## Cd2HgSTe2 (Imm2), (010) surface, 4.5 Å film
r2SCAN results
ionization potential: 5.5 eV

## Nb2Ta2Na3KO12 (P-4m2)
PBE results
remark: doubtful: the cell and its end members may not have kept one structure
energy of mixing from K2TaNbO6 and Na2TaNbO6 in the Fm-3m structure: 0.681 meV/atom

## LiInS2 (lithium indium sulfide), (11-20)-oriented film, ~8 Å thick, indexed on the ordered crystal's axes, outermost S replaced by Te
PBEsol results
electron affinity: 3.9 eV

## CuZrSiP (100) (P4/nmm), t_film = 5.3 Å
r2SCAN results
remark: doubtful: it includes the strain energy of another functional's geometry
surface energy: 2.0 J/m2

## ZrHf2Se6 (C2/m), Te_Se center (next to 3 Hf), 1 of 36 replaced
PBE+D3(BJ) results
substitution energy: 0.8 eV

## Pt8Ge3Si5 (Pm), neutral Ge-on-Si antisite (site 2 of 4), 32-atom cell, from the pure elements
PBE results
formation energy: 0.4 eV

## CsICl2 (caesium dichloroiodide) (R-3m), Te_I center, 1 of 8 replaced
PET-OMat-S+D3(BJ) (machine-learned potential) results
substitution energy: 1.3 eV

## TaBiN2S (P-6m2), Si_Bi center, 1 of 6 replaced
LDA results
density of states within about 0.4 eV of the Fermi level: 0.123 states/eV per atom

## CuTe (copper(II) telluride), 2D form
PBEsol results
lattice constant a: 3.179 Å
lattice constant b: 3.950 Å
height between the outermost atoms: 3.836 Å

## beta-lithium aluminide (Fd-3m), neutral V_Al center, 32-atom supercell
optB88-vdW results
density of states within about 0.4 eV of the Fermi level: 0.184 states/eV per atom

## PbSnSTe (R3m), (11-20) surface, 8.8 Å film
PBE0@PBE results
calculated band gap: 2.1 eV

## MgCdSe2 (P3m1), neutral Se-on-Mg antisite, 36-atom cell, from the pure elements
PET-OMat-S+D3(BJ) (machine-learned potential) results
formation energy: 4.1 eV

## NbW2VS8 (Pmm2), neutral Vac_S center (site 3 of 4), 24-atom supercell
PBE+D3(BJ) results
remark: doubtful
net spin moment of the cell: 2.284 μB

## HgPbS2 (P4/mmm)
SCAN results
density of states within about 0.4 eV of the Fermi level: 0.205 states/eV per atom

## HgMgSe2 (R3m), Br_Se center (next to 1 Hg and 3 Mg), 1 of 14 replaced
PBEsol results
substitution energy: 0.1 eV

## ZnPTe3 (C2/m), sheet, 2 layers
PBE+D3(BJ) results
mean distance to the nearest neighbour: 2.491 Å
height between the outermost atoms: 10.58 Å
mean spacing of the layers: 6.980 Å

## TiTaSi2 (Immm)
PBE results
remark: doubtful: it includes the strain energy of another functional's geometry
formation energy: -0.4 eV/atom

## karrooite (magnesium dititanate), (001) slab, t_film = 5.0 Å
PBEsol results
surface energy: 1.4 J/m2

## CdI2-type ferrous iodide, neutral V_Fe center, 27-site supercell, μ_Fe at the Fe-rich limit
LDA results
remark: doubtful: it includes the strain energy of another functional's geometry
formation energy: -0.8 eV

## Nb4TaN5 (P-6m2)
r2SCAN results
density of states within about 0.4 eV of the Fermi level: 0.113 states/eV per atom

## alpha-quartz SiO2 (P3121)
BKS (force field) results
volume: 13 Å³/atom
lab value: volume = 12.54 Å³/atom (diffraction)

## Sn2AuCu2Mn3 (Pm)
MACE-MPA-0 (machine-learned potential) results
elastic Debye temperature: 245.0 K

## HfS3 (P21/m), sheet, 2 layers
LDA results
electron affinity: 5.1 eV

## NbSi2C3 (P3m1), neutral Nb_i center, 24-atom cell, chemical potentials of the pure elements
PBE results
remark: doubtful: it includes the strain energy of another functional's geometry
formation energy: 4.6 eV

## Ga2NAs (11-20) (P3m1), t_film = 7.3 Å
PBE results
surface energy: 0.0 J/m2

## Pb2Au4AsP2Sb (Cm)
PBE results
density of states within about 0.4 eV of the Fermi level: 0.382 states/eV per atom

## WSi2 (tungsten silicide), (001)-oriented film, thickness of about 8 Å, with substitution of the outermost Si by As
r2SCAN results
work function: 5.0 eV

## GaAl2Mn6MgAs3 (P-6m2)
LAK results
density of states within about 0.4 eV of the Fermi level: 0.475 states/eV per atom
spin polarisation near the Fermi level: -15.79 %
largest spin moment on one atom: 2.691 μB

## Ti2NbMoN4 (P-3m1), W substituting for Mo, 1 in 4
r2SCAN results
lattice constant a: 2.887 Å
lattice constant c: 11.19 Å
mean distance from the doped site to its 6 nearest neighbours: 2.176 Å
change in volume per atom: 0.066 %

## TiZrHfGeO8 (P222)
r2SCAN+rVV10 results
remark: doubtful: the cell and its end members may not have kept one structure
energy of mixing from HfZrTi2O8 and HfZrGe2O8 in the P422 structure: -16.09 meV/atom

## cubic platinum dibismuthide (001), t_film = 6.7 Å
SevenNet-0 (machine-learned potential) results
surface energy: 0.4 J/m2

## MgCaLi4Si2 (11-20) (R3m), t_film = 11.2 Å
PBEsol results
surface energy: 0.8 J/m2